First-principles data

| crystal | space group | method | bandgap E_g (QSGW + vertex) [eV] | vertex-corrected QSGW direct band gap [eV] | measured |
|---|---|---|---|---|---|
| pseudowollastonite-type strontium metagermanate | - | QSGW with the vertex | 7.77 | 7.83 | band gap = 5.2 eV (optical transmission); SrGeO3 (cubic perovskite, Pm-3m): smallest direct gap = 3.5 eV |
| tetragonal In2AsP | P-4m2, no. 115 | QSGW with the vertex | 0.91 | 0.91 | - |